Simulation summary

formula, symmetry, case, method, result, measured
Mo3Si4C7, "R3m, rhombohedral", under 5 GPa pressure, DFT (r2SCAN), average volume per atom 11 Å³ per atom, -
BaB2PbO6, "R-3, rhombohedral", -, N12, average volume per atom 14 Å³ per atom, -
C6H2B2Cl2O4, "P-1, triclinic", -, HSE06+D3, a 4.496 Å; cell length b 6.798 Å; lattice constant c 7.662 Å; D_calc 1.771 g/cm³; mean nearest-neighbour distance 1.345 Å; minimum first-shell distance around C 1.079 Å, "a = 4.411, b = 6.761, c = 7.515 Å (100 K, diffraction, on the paper's own axes)"
Ti2Rh, "I4/mmm, tetragonal", uniaxially strained by -1.5% along [001], DFT (PBEsol), mean density of states in a window of roughly ±0.2 eV centred on E_F 0.490 states/eV per atom; Fermi-surface average of v_F 4.028 10⁵ m/s; strain energy per atom 1.918 meV/atom; applied uniaxial stress (σ > 0 for tension) -2.771 GPa, -
SnS, -, "atomically thin sheet, cell parameters taken from SnSe", DFT-LDA, CBM depth below vacuum 3.8 eV, -
AlB2As3, P63mc, -, hybrid DFT (HSE06), calculated smallest direct gap 1.305 eV, -
Zn7S5SeTe, R3m, +1.5% uniaxial strain along [0001], hybrid DFT (HSE06), average volume per atom 22 Å³ per atom, -
Pd4CuIn, "F-43m, cubic", cell parameters taken from Ni4CuIn, LDA (VWN), mean density of states in a window of roughly ±0.2 eV centred on E_F 0.401 states/eV per atom, -
C14H8Se2, P21/c, on the lattice of C14H8S2, HSE06+D3(BJ), effective mass of electrons 1.80 m0, -
BaS, Pm-3m, -, DD-r²SCANH, calculated energy gap 2.8 eV, "BaS (rock salt, Fm-3m): band gap = 3.8 eV"
Hf4Mn2Fe3Co3, "P-1, triclinic", -, DFT (PBEsol), a 4.849 Å; cell length b 4.874 Å; lattice constant c 8.263 Å; D_calc 12.11 g/cm³; mean nearest-neighbour distance 2.527 Å, -
VSnPtSe6, "P3m1, trigonal", -, r²SCAN+rVV10, magnetic moment 0.1 μB per atom, -
Li2Ba7Cd2P12O40, "P-1, triclinic", -, RS-DDH, calculated energy gap 7.5 eV, -
RhCo3Al4, "P4/mmm, tetragonal", uniaxially strained by +0.75% along [001], DFT (PBEsol), mean density of states in a window of roughly ±0.2 eV centred on E_F 0.510 states/eV per atom; strain energy per atom 0.450 meV/atom; applied uniaxial stress (σ > 0 for tension) 1.827 GPa, -
TiZrCN, R3m, "-2.4% uniaxial strain along [1-100], other dimensions held", v2-sregTM, mean density of states in a window of roughly ±0.2 eV centred on E_F 0.297 states/eV per atom; Fermi-surface average of v_F 6.688 10⁵ m/s, -
HfZrPtTe6, P3m1, -, rev-vdW-DF2, average volume per atom 29 Å³ per atom, -
Mg3LaY2Ag3, "Amm2, orthorhombic", -, DFT (r2SCAN), ΔE_f -0.3 eV atom⁻¹, -
SrNiSO6, "P312, trigonal", (0001) in-plane biaxial strain of +0.5%, PET-OMAD-S (machine-learned potential), average volume per atom 11 Å³ per atom, -
NbAg, "P4/mmm, tetragonal", -, DFT (r2SCAN), ΔE_f 0.3 eV atom⁻¹, -
SrPd5Ga2, "Immm, orthorhombic", -, DFT (PBEsol), mean density of states in a window of roughly ±0.2 eV centred on E_F 0.300 states/eV per atom, -
HgZnSSe, P63mc, -, hybrid DFT (HSE06), E_onset (α = 10 μm⁻¹) 3.079 eV; optical reflectivity at a wavelength of 589 nm 19.92 %; index of refraction at 589 nm 2.583; imaginary refractive index (589 nm) 0.255; index of refraction at 193 nm 2.812; imaginary refractive index (193 nm) 1.246, -
Zr2N2Te, "P-3m1, trigonal", -, DFT-LDA, mean density of states in a window of roughly ±0.2 eV centred on E_F 0.139 states/eV per atom, -
Ca3MgTe4O16, "C2, monoclinic", -, mBJ, calculated smallest direct gap 3.569 eV, -
FePdNi2N, "P4/mmm, tetragonal", -, DFT-LDA, magnetic moment 0.7 μB per atom, -